Simulation summary

AlGaInScAs₄ [Pm, no. 6] (P = 2 GPa) was studied in r2SCAN, where its volume per atom equals 24.9 Å^3/atom.
Within r2SCAN, UAsSe [P4/nmm] is found to have a volume per atom of 23.1 Å^3/atom. Experiment gives it a volume of 22.11 Å³/atom (diffraction).
Within rMS-RPBEl, Al₂Hf₂C [R3̄m, no. 166] is found to have a volume per atom of 17.8 Å^3/atom.
Within r2SCAN, stannite CdCu₂SiTe₄ is found to have a volume per atom of 28.0 Å^3/atom.
Ga₃Al₃S₆TeSe₂ [Cm, no. 8] (+2% biaxial strain parallel to (001)) was studied in HSE06, where its volume per atom equals 24.4 Å^3/atom.
Within MS1, tetragonal silicon disulfide [I4̄2d, no. 122] (P = 3 GPa) is found to have a volume per atom of 21.0 Å^3/atom. In the lab, SiS2 (I-42d) at ambient pressure shows a volume of 21.34 Å³/atom (diffraction).
Within HSE06+D3, C16H28CuN2O2 [C2/c] (-1.5% biaxial strain in the (100) plane) is found to have a volume per atom of 8.5 Å^3/atom. In experiments on unstrained C16H28CuN2O2 (C2/c), the volume is 9.14 Å³/atom (173 K, diffraction).
Within HSE06, ZnMnPb₂O₂SeS [P3m1, no. 156] is found to have a volume per atom of 20.7 Å^3/atom.
LaY4 [R-3m] was studied in HSE06, where its volume per atom equals 34.5 Å^3/atom.
Within MEAM (force field), titanium [P6/mmm, no. 191] is found to have a volume per atom of 17.7 Å^3/atom. When Ti (P63/mmc) is measured, the volume is 17.66 Å³/atom (diffraction).
Within MACE-MPA-0+D3(BJ) (machine-learned potential), Ba3SiS [Imma] is found to have a volume per atom of 39.2 Å^3/atom.
lithium orthoniobate [C2/m, no. 12] was studied in optPBE-vdW, where its volume per atom equals 9.5 Å^3/atom. In the lab, Li3NbO4 (C2/m) shows a volume of 9.48 Å³/atom (300 K, diffraction).
Ru2CoAl4 [R-3m] was studied in r2SCAN, where its volume per atom equals 14.1 Å^3/atom.
Within PET-MAD-S 1.6 (machine-learned potential), Y₄BSeS₂ [P2/m, no. 10] is found to have a volume per atom of 21.9 Å^3/atom.
AuMgSb [F4̄3m, no. 216] (+1% biaxial strain parallel to (001)) was studied in TM, where its volume per atom equals 22.3 Å^3/atom.
Within rev-vdW-DF2, AuPS2 [Pm] is found to have a volume per atom of 21.9 Å^3/atom.